DFT results

According to hybrid DFT (HSE06), Al4RhNi2Co (space group Pmmm, no. 47) (remark: without LO-TO splitting) has a highest zone-center phonon frequency of 418 cm-1.

Experimentally, unstrained SnZnP2 (I-42d) has a hole mobility of 55 cm²/(V s) (295 K). According to PBEsol on HSE06 bands + SOC, SnZnP2 (space group P-4m2, no. 115) (+2% (001) biaxial strain) (remark: doubtful) has an electron mobility at 300 K (mean over directions) of 1283 cm²/(V s), an electron mobility at 300 K (in the strained plane, on average) of 1324 cm²/(V s), an electron mobility at 300 K (normal to the strained plane) of 1202 cm²/(V s), a hole mobility at 300 K (mean over directions) of 205.0 cm²/(V s), a hole mobility at 300 K (in the strained plane, on average) of 184.4 cm²/(V s) and a hole mobility at 300 K (normal to the strained plane) of 246.1 cm²/(V s).

According to DFT (r2SCAN), L12 AgPt3 (ε_[001] = -0.8%, uniaxial) (remark: doubtful) has a density of states within about 0.2 eV of the Fermi level of 0.881 states/eV per atom.

According to OFR2, RhPdMnHf (space group F-43m, no. 216) has a volume of 16 Å³/atom.